DFT results

- AlGaN2 in Cm, neutral v_N (site 1 of 6), 36 atoms per supercell: PBE+D3 computed widest gap near the Fermi level 2.041 eV, computed gap between filled and empty levels 0.000 eV
- VNbO5 in Cm, Sn_Nb, 1 of 4 replaced: r2SCAN+rVV10 substitution energy 6.34 eV
- IrNiCoSi6 in Imm2: DFT-r2SCAN volume 13.5 Å³/atom
- zinc-blende SiGe, neutral v_Si, supercell size: 54 atoms, chemical potential limit: Ge-rich: DFT-r2SCAN (remark: doubtful) formation energy 2.58 eV
- In3PAs2 in I-4m2, neutral As_i, 30-atom simulation cell, -1.5% equibiaxial strain parallel to (001): DFT-PBE (remark: doubtful: the moment doesn't fit the electron count, so bands are partly filled on this k-mesh) computed gap between filled and empty levels 0.000 eV
- rock-salt NaCl in Fm-3m, (110) surface, 14.1 Å film: WC computed band gap 4.33 eV; vs experiment: bulk NaCl (Fm-3m): band gap 8.81 eV
- Sb4Se3S3 in P2/m: optB88-vdW volume 26.9 Å³/atom
- InNa3 in I4/mmm, neutral N_i, supercell size: 32 atoms, chemical potential limit: Na-rich: DFT (LDA) (remark: doubtful: it includes the strain energy of another functional's geometry) formation energy -0.24 eV
- SnWTe4 in Imma: LAK (remark: doubtful: it includes the strain energy of another functional's geometry) formation energy 0.09 eV/atom
- alpha-cristobalite silicon(IV) oxide, (001) surface, 7.0 Å slab: DFT-PBE computed band gap 3.50 eV; vs experiment: bulk SiO2 (phase not stated): band gap 9.0 eV (indirect)
- aluminium arsenide: DFT-PBEsol highest zone-centre vibration of the computed cell 383.0 cm⁻¹
- Ni4Pt in C2/m: DFT-PBEsol density of states within about 0.4 eV of the Fermi level 1.551 states/eV per atom, spin polarisation near the Fermi level -65.27 %, largest spin moment on one atom 0.718 μB
- MgCaTe2 in P3m1, (11-20) surface, 11.8 Å slab: DFT-PBEsol mean distance to the nearest neighbour 2.822 Å, distance between the film's outermost nuclei 10.17 Å, shortest distance between two atoms 2.713 Å
- Sb2S3 in Pnma, sheet, 1 layer: PBE+D3(BJ) (remark: doubtful) hole mass (harmonic mean over directions) 2.309 m_e
- alpha-zirconium nitride bromide: PBE+D3(BJ) volume 21.4 Å³/atom; vs experiment: volume 21.37 Å³/atom (diffraction)
- Al3Rh2Ir in C2/m, (001) surface, 12.6 Å slab: DFT-PBEsol mean distance to the nearest neighbour 2.531 Å, distance between the film's outermost nuclei 10.75 Å, shortest distance between two atoms 2.475 Å
- brucite MgH2O2: optB86b-vdW mean electron effective mass 0.44 m_e
- CSi3 in P3m1, (11-20) surface, 6.8 Å slab: DFT-r2SCAN mean distance to the nearest neighbour 1.968 Å, distance between the film's outermost nuclei 6.679 Å, shortest distance between two atoms 1.799 Å
- Zr2Ti3N5 in R-3m, neutral Ti vacancy (site 1 of 2), 40-atom cell, from the pure elements: PET-OMat-S (machine-learned potential) formation energy 3.43 eV
- indium gallium zinc oxide in R3m, Cd_Ga, 1 of 4 replaced: DFT-PBE largest spin moment on one atom 0.238 μB
- RuCaBaO4 in I4mm: DFT-PBEsol density of states within about 0.4 eV of the Fermi level 0.509 states/eV per atom, spin polarisation near the Fermi level 1.19 %, largest spin moment on one atom 0.454 μB
- Co4CrTi in F-43m, Ta_Ti, 1 of 4 replaced: DFT-PBE substitution energy 0.11 eV
- PdAsP in Cc: DFT-r2SCAN (remark: doubtful: it includes the strain energy of another functional's geometry) formation energy -0.38 eV/atom
- dimagnesium silicide in Fm-3m: DFT-HSE06 computed widest gap near the Fermi level 0.575 eV, computed gap between filled and empty levels 0.575 eV; vs experiment: band gap 0.77 eV (cubic)